Calculated properties

monoclinic Li3AgH4Se4 (P2) was studied in DFT-r2SCAN, where its conduction-band effective mass equals 0.38 m_e.

Ag4SiGeS6 (Cm) (at 4 GPa) was studied in DFT-r2SCAN, where its lattice parameter along the a axis equals 7.097 angstrom, its cell length b equals 11.13 angstrom, its cell length c equals 6.145 angstrom, its ρ equals 4.964 g/cm^3, its average distance from each atom to its closest neighbor equals 2.231 angstrom and its shortest Ag nearest-neighbour distance equals 2.426 angstrom.

Within TM, trigonal Sn3Nb2SSe9 (P3m1) is found to have a calculated bandgap energy of 0.0 eV.

Within B3PW91, tetragonal CsCu2P (I41/amd) (at 2 GPa) is found to have a calculated bandgap energy of 2.0 eV.

monoclinic Pb6Cd4Se4TeS5 (Pm) (-3% uniaxial strain along [100]) was studied in DFT (LDA), where its calculated smallest valence-to-conduction band gap at the same k-point equals 0.247 eV.

Within DFT-r2SCAN, Y6Ru4ZnCd (P4/mmm) (-2.25% uniaxial strain along [001]) is found to have a strain averaged over the two transverse directions of 0.627 %.

monoclinic K2Ti4O9 (C2/m) was studied in DFT-HSE06, where its lattice parameter along the a axis equals 18.55 angstrom, its cell length b equals 3.765 angstrom, its cell length c equals 12.01 angstrom, its ρ equals 3.427 g/cm^3, its average distance from each atom to its closest neighbor equals 1.937 angstrom and its cell angle beta (conventional cell) equals 107.0 degrees. In the lab, it shows a = 18.25, b = 3.79, c = 12.01 Å (on the paper's own axes).

trigonal W3S2Se2Te2 (P3m1) (at 1.5 GPa) was studied in CAM-B3LYP (remark: doubtful: the step to a band edge, which was taken from another method's bands, may not hold here), where its calculated smallest valence-to-conduction band gap at the same k-point equals 4.599 eV.